According to HSE, HgWO4 (C2/c, monoclinic) has a computed electronic band gap of 3.66 eV.
At the r²SCAN level, VPt8 (I4/mmm) shows a mass density of 19.87 g cm⁻³, an energy above the convex hull of competing phases of -31 meV/atom, an energy of cohesion of 5.86 eV/atom and an electronic density of states at the Fermi level N(E_F) of 1.00 per eV per atom.
At the HSE level, cubic Hf3N4 (I-43d) shows a computed E_g^dir of 1.95 eV. Experimentally, it has a band gap of 2.05 eV (soft X-ray absorption and emission spectroscopy).
According to r²SCAN, the (100) facet of Cu5Sb4Te5 (Imm2, orthorhombic) has a surface energy of 0.35 J m⁻².